compound & space group & case & theory & calculated E_gap [eV] & experiment \\
\hline
ZrSiS (zirconium silicon sulfide) & P4/nmm & at 6 GPa & HSE03 & 0.0 & ZrSiS (tetragonal layered, P4/nmm) at ambient pressure: band gap 0 eV (metallic, no gap) \\
CdCl2-type nickel dichloride & - & +2% biaxial strain parallel to (0001) & LDA (VWN) & 0.6 & unstrained NiCl2 (R-3m): band gap 4.7 eV (single crystal, 100 K, photoconductivity) \\
PdCuIn & P3m1 & - & r²SCAN & 0.0 & - \\
Cs2TiF6 (caesium hexafluorotitanate) & P-3m1 & - & PBE0 & 7.9 & - \\